Computed values

We ran DFT-r2SCAN on Ga₂CoGd (Cmcm) and found that its modulus of rigidity (G) is 42 GPa and its Young's modulus is 108 GPa. We ran r2SCAN+U on CrCuO₄ (P1̄) and found that its modulus of rigidity (G) is 27 GPa and its Young's modulus is 61 GPa. We ran DFT-r2SCAN on MoLiRbO₄ (Cc) and found that its modulus of rigidity (G) is 14 GPa and its Young's modulus is 35 GPa. When ThFe4B (P6/mmm) is calculated with DFT-r2SCAN, the modulus of rigidity (G) is 81 GPa and the Young's modulus is 206 GPa. We ran DFT-r2SCAN on CdAs2O6 (P-31m) and found that its modulus of rigidity (G) is 70 GPa and its Young's modulus is 181 GPa. We ran DFT-r2SCAN on Ba₂NaIO₆ (Fm3̄m) and found that its modulus of rigidity (G) is 54 GPa and its Young's modulus is 134 GPa. When Fe₉O₁₀ (P1̄) is calculated with r2SCAN+U, the modulus of rigidity (G) is 65 GPa and the Young's modulus is 172 GPa. When Ti₃C₂N (Immm) is calculated with DFT-r2SCAN, the modulus of rigidity (G) is 214 GPa and the Young's modulus is 511 GPa. When HT-TiTbGe (nonmagnetic calculation) is calculated with DFT-r2SCAN, the modulus of rigidity (G) is 47.1 GPa and the Young's modulus is 121 GPa. We ran r2SCAN+rVV10 on SrH₄P₂O₄ (C2/c) and found that its modulus of rigidity (G) is 16 GPa and its Young's modulus is 38 GPa. We ran DFT-r2SCAN on La₂NF (R3̄m) and found that its modulus of rigidity (G) is 48 GPa and its Young's modulus is 123 GPa. Experimentally, ZnS (F-43m) has a shear modulus of 33 GPa (cubic, 293 K, polycrystal average from single-crystal data) and a Young's modulus of 74 GPa (polycrystal, CVD, treated at high temperature and pressure). We ran DFT-r2SCAN on zinc-blende ZnS (F-43m) and found that its modulus of rigidity (G) is 36 GPa and its Young's modulus is 93 GPa. We ran r2SCAN+D4 on C₇H₇N₂SBr (C2/c) and found that its modulus of rigidity (G) is 4 GPa and its Young's modulus is 12 GPa. We ran DFT-r2SCAN on Ir₈Mn (I4/mmm) and found that its modulus of rigidity (G) is 211 GPa and its Young's modulus is 522 GPa. When PtBaH₆ (R3̄m) is calculated with DFT-r2SCAN, the modulus of rigidity (G) is 21 GPa and the Young's modulus is 53 GPa. When ScGaTe3 (Cmc21) is calculated with r2SCAN+rVV10, the modulus of rigidity (G) is 16 GPa and the Young's modulus is 41 GPa. When MgSiO3 (Pnma) is measured, the shear modulus is 184.2 GPa (perovskite, 298 K, Voigt-Reuss-Hill average). When MgSiO3 (phase not stated) is measured, the Young's modulus is 90 GPa (ceramic). When bridgmanite (MgSiO₃) is calculated with DFT-r2SCAN, the modulus of rigidity (G) is 177 GPa and the Young's modulus is 432 GPa. We ran DFT-r2SCAN on HfTiZnN (Cmcm) and found that its modulus of rigidity (G) is 95 GPa and its Young's modulus is 235 GPa. We ran r2SCAN+rVV10 on Ag₃Dy₂CsTe₅ (Cmcm) and found that its modulus of rigidity (G) is 20 GPa and its Young's modulus is 51 GPa. We ran DFT-r2SCAN on Al₂Sr₃O₆ (P2₁/c) and found that its modulus of rigidity (G) is 50 GPa and its Young's modulus is 123 GPa. In the lab, AlN (P63mc) shows a shear modulus of 131 GPa (ceramic, average over several tests, plate impact tests) and a Young's modulus of 350 GPa (typical value). When wurtzite AlN is calculated with r2SCAN+rVV10, the modulus of rigidity (G) is 132 GPa and the Young's modulus is 328 GPa. In experiments on Si3N4 (P63/m), the shear modulus is 123 GPa (β) and the Young's modulus is 300 GPa (ceramic, hot-pressed, fully dense). When beta-Si₃N₄ is calculated with DFT-r2SCAN, the modulus of rigidity (G) is 131 GPa and the Young's modulus is 336 GPa. We ran r2SCAN+U on TaZrFeO₆ (P4₂nm) and found that its modulus of rigidity (G) is 100 GPa and its Young's modulus is 261 GPa. We ran DFT-r2SCAN on BeZnO₂ (Pna2₁) and found that its modulus of rigidity (G) is 88 GPa and its Young's modulus is 228 GPa. Experimentally, ZrFe2 (Fd-3m) has a shear modulus of 75.6 GPa (longitudinal and transverse sound velocities) and a Young's modulus of 186 GPa (polycrystal, sound velocities). We ran DFT-r2SCAN on C36 ZrFe2 (P63/mmc) and found that its modulus of rigidity (G) is 82 GPa and its Young's modulus is 204 GPa. When Al₂BeSiN₄ (I4̄2m) is calculated with DFT-r2SCAN, the modulus of rigidity (G) is 149 GPa and the Young's modulus is 365 GPa. We ran DFT-r2SCAN on MgPbO₃ (R3̄) and found that its modulus of rigidity (G) is 66 GPa and its Young's modulus is 171 GPa. We ran r2SCAN+rVV10 on RbLiTe (P4/nmm) and found that its modulus of rigidity (G) is 11 GPa and its Young's modulus is 29 GPa. We ran r2SCAN+rVV10 on Cu3TaTe4 (P-43m) and found that its modulus of rigidity (G) is 25 GPa and its Young's modulus is 61 GPa. When Co8H (P-3m1) is calculated with DFT-r2SCAN, the modulus of rigidity (G) is 100 GPa and the Young's modulus is 259 GPa. We ran DFT-r2SCAN on CoLaC₂ (Amm2) and found that its modulus of rigidity (G) is 80 GPa and its Young's modulus is 204 GPa. When CoZrSi (Pnma) is calculated with DFT-r2SCAN, the modulus of rigidity (G) is 96 GPa and the Young's modulus is 241 GPa.